We ran DD-r2SCANH on ZnSr3O4 (Amm2, No. 38) (fixed Ba3ZnO4 cell) and found that its computed min. direct gap is 4.091 eV and its median of the optical transition energies is 9.868 eV.

We ran HISS on triclinic V2Mg2O7 (+1% axial strain along [010] at fixed cross-section) and found that its computed min. direct gap is 5.426 eV, its orientationally averaged effective hole mass (harmonic average) is 3.204 mₑ, its strain energy is 0.548 meV atom⁻¹ and its longitudinal stress in uniaxial tension (+) or compression (−) is 1.425 GPa.

When Bi3ScSb2Te9 (P3m1, No. 156) is calculated with vdW-DF2, the computed min. direct gap is 0.392 eV.

When C10H4F3NO2S (P21/c, No. 14) (under an applied pressure of 4 GPa) is calculated with DD-r2SCANH, the computed min. direct gap is 4.903 eV.

When Mg4KSb3 (R-3m, No. 166) is calculated with HSEsol, the computed min. direct gap is 1.311 eV.

When Al3Ga3InP7 (R3m, No. 160) is calculated with hybrid DFT (HSE06), the computed min. direct gap is 2.202 eV.

When anti-CdCl2-type Cs2O is calculated with DFT (LDA), the computed min. direct gap is 1.397 eV. In the lab, it shows a smallest direct gap of 2.2 eV (powder, 4.2 K, optical absorption).

We ran HSE06+D3(BJ) on C7H5NS5 (P-1, No. 2) (-1.5% axial strain along [100] at fixed cross-section) and found that its computed min. direct gap is 1.885 eV.

We ran hybrid DFT (HSE06) on ordered GaAs0.75Sb0.25 (P-4m2, No. 115) and found that its computed min. direct gap is 0.991 eV. In experiments on GaAs0.75Sb0.25 (alloy, F-43m), the band gap is 1.08 eV (film, 300 K, photoemission).

When SrLi2Se2 (C2/c) is calculated with DFT (r2SCAN), the computed min. direct gap is 3.374 eV.

We ran hybrid DFT (HSE06) on ordered Ba0.5Ca0.5HfO3 (Fm-3m, No. 225) (fixed BaSrHf2O6 cell) and found that its computed min. direct gap is 5.224 eV.

We ran hybrid DFT (HSE06) on CdAu2SiS2Se2 (Fmm2, No. 42) and found that its computed min. direct gap is 0.886 eV.